Computed values

Formula	Space group	Case	observed	Theory	Result
rhombohedral BaTiO3	R3m	(0001)-plane biaxial strain: +2.4%, cell clamped out of plane	unstrained BaTiO3 (P4mm): smallest direct gap = 3.05 eV (298 K, optical absorption)	LMBJ	calculated smallest direct gap 3.927 eV
YSc2In3Se6	C2/m	-	-	B1WC	calculated smallest direct gap 1.467 eV
Ti2Pt2GeSi	R3m	-	-	HSE06	calculated smallest direct gap 2.050 eV
Pb4HgSe2Te3	R3m	-	-	r2SCAN	calculated smallest direct gap 0.982 eV
Ca4Bi6O13	Amm2	under an applied pressure of 20 GPa	Ca4Bi6O13 (Amm2) at ambient pressure: band gap = 2.82 eV (powder, diffuse reflectance)	HSE06	calculated smallest direct gap 2.648 eV
3C-AlN	-	-0.75% strain applied along the [111] axis	AlN (F-43m): smallest direct gap = 5.93 eV (film, spectroscopic ellipsometry)	QSGW	calculated smallest direct gap 6.823 eV
Sc2InGaN4	C2/m	-	-	PBEsol	calculated smallest direct gap 1.805 eV
C3ClN	P21/m	-	-	HSE06+D3	calculated smallest direct gap 5.207 eV
Na2AlGaS4	I-4	-	-	HSE06	calculated smallest direct gap 4.324 eV; hole mass (harmonic mean over directions) 0.738 m_e
AlB7N8	P3m1	(0001)-plane biaxial strain: +1%, cell clamped out of plane	-	optB88-vdW	calculated smallest direct gap 4.954 eV
pyrophyllite dehydroxylate (Al2Si4O11)	-	-	-	GW (G0W0 from PBEsol)	calculated smallest direct gap 7.212 eV
wurtzite-stannite Cu2CdSiS4	-	-	band gap = 2.45 eV (orthorhombic)	r2SCAN+D3(BJ)-ATM	calculated smallest direct gap 1.435 eV